DFT results

| compound | space group | system | functional | remark | result | expt. |
|---|---|---|---|---|---|---|
| TlAlPAs | P3m1 | (11-20) surface, 10.3 Å film | r²SCAN | - | mean distance to the nearest neighbour 2.450 Å; distance between the film's outermost nuclei 9.163 Å; shortest distance between two atoms 2.323 Å | - |
| C2GeSi (100) | P-4m2, tetragonal | 4.7 Å film, hydrogen-capped | SCAN | doubtful: it includes the strain energy of another functional's geometry | surface energy relative to the bulk and H2 molecules -0.223 J/m² | - |
| metallic rhodium (Rh) | - | thin film exposing the (111) face, about 11 Å thick, with Ni for the outermost Rh | RPBE | - | work function 4.68 eV | - |
| Hf3N8Nb4Zr | P-6m2, hexagonal | - | GGA-PBE | doubtful: it includes the strain energy of another functional's geometry | formation energy -1.42 eV/atom | - |
| CdHgS2 | R3m, rhombohedral | neutral Cd vacancy, 28-atom cell | HSE06 | doubtful | net spin moment of the cell 2 μB | - |
| thorium oxide selenide (ThOSe) | P4/nmm, tetragonal | (100) facet, 10.0 Å film | r²SCAN | - | mean distance to the nearest neighbour 2.563 Å; distance between the film's outermost nuclei 8.249 Å; shortest distance between two atoms 2.254 Å | - |
| GePt2Si (100) | Pmma, orthorhombic | 5.0 Å film | r²SCAN | - | work function 4.81 eV | - |
| YSc2AlO6 | R3 | - | r²SCAN+rVV10 | - | elastic Debye temperature 647.9 K | - |
| Sn3Ge3Se2STe3 | Cm | - | r²SCAN | - | calculated band gap 0.60 eV | - |
| Bi2O2Te | I4/mmm | (101) surface, 3.8 Å film | GGA-PBEsol | - | electron affinity 3.67 eV | - |
| Cd3Ga2GeO8 | Cm, monoclinic | - | GGA-PBE | - | mean distance from Cd to its 4 nearest neighbours 2.230 Å | - |
| HILi2O (001) | Pnma, orthorhombic | 6.6 Å film | GGA-PBE | - | ionization energy 6.00 eV | - |
| B2 MnV (110) | - | 8.0 Å film | GGA-PBEsol | doubtful | density of states within about 0.2 eV of the Fermi level 1.055 states/eV per atom | - |
| CuPt-ordered GaInSb2 (11-20) | R3m, rhombohedral | 8.9 Å film | GGA-PBEsol | - | electron affinity 3.97 eV | - |
| NbO5Ta (010) | Cm, monoclinic | 7.7 Å film | GGA-PBEsol | - | surface energy 0.69 J/m2 | - |
| gallium monosulfide (GaS) | P6_3mc, hexagonal | 2D sheet, 1 layer | LDA | - | ionization energy 6.31 eV | GaS (P63/mmc): ionisation energy = 6.5 eV |
| SSeTi | P3m1, trigonal | 2D sheet, 5 layers | r²SCAN+D3(BJ) | - | calculated band gap 0.00 eV | - |
| Br3Cs2Na (11-20) | P-3m1, trigonal | 4.7 Å film | HSE06@PBE | - | ionization energy 6.49 eV | - |
| zircon-type gadolinium orthovanadate | - | - | PBE+U | - | net magnetic moment 1.17 μB/atom | - |
| CNTi2 | Pmmm, orthorhombic | Zr-for-Ti substitution (next to 6 N), 8.33% Zr | GGA-PBEsol | - | density of states within about 0.4 eV of the Fermi level 0.311 states/eV per atom | - |
| BaO4Sn2Sr | P2_1, monoclinic | - | GGA-PBEsol | - | energy of mixing from BaSnO2 and SrSnO2 in the P21/c structure 15.02 meV/atom | - |
| Mo3S4Se2 | P1, triclinic | 2D sheet, 1 layer | LDA | - | ionization energy 5.91 eV | - |
| Pb7S6Se | C2/m, monoclinic | - | GGA-PBE | - | volume 27.5 Å³/atom | - |
| BiSSeTl | C2/m, monoclinic | - | SevenNet-l3i5 (machine-learned potential) | - | formation energy -0.44 eV/atom | - |
| lutetium nickel borocarbide (LuNi2B2C) | I4/mmm, tetragonal | (100) facet, 3.5 Å film | GGA-PBE | - | mean distance to the nearest neighbour 1.805 Å; distance between the film's outermost nuclei 2.023 Å; shortest distance between two atoms 1.477 Å | - |
| xenotime-type lutetium orthophosphate | - | Y-for-Lu substitution, 1 in 6 | GGA-PBE | - | substitution energy -0.19 eV | - |
| ZnZr | Pmma, orthorhombic | - | GGA-PBEsol | - | density 7.273 g/cm³; mean distance to the nearest neighbour 2.853 Å; mean distance from Zr to its 12 nearest neighbours 3.000 Å; mean distance from Zn to its 12 nearest neighbours 3.000 Å | - |
| A-lanthanum(III) oxide | - | - | r²SCAN | - | volume 16.4 Å³/atom | La2O3 (Ia-3): volume = 18.62 Å³/atom (diffraction) |
| In2Al2GaAs5 | C2 | - | vdW-DF | - | calculated band gap 0.24 eV | - |
| GeSe4Sn | - | 2D sheet | GGA-PBEsol | - | ionization energy 5.73 eV | - |
| bismuth oxysulphide (Bi2O2S) | I4/mmm, tetragonal | neutral antisite S on the Bi sublattice, 25-atom cell, from the pure elements | PW91 | doubtful: it includes the strain energy of another functional's geometry | formation energy 3.11 eV | - |
| Al8GaInP10 | Pm, monoclinic | - | HSE06@PBE | - | calculated band gap 2.08 eV | - |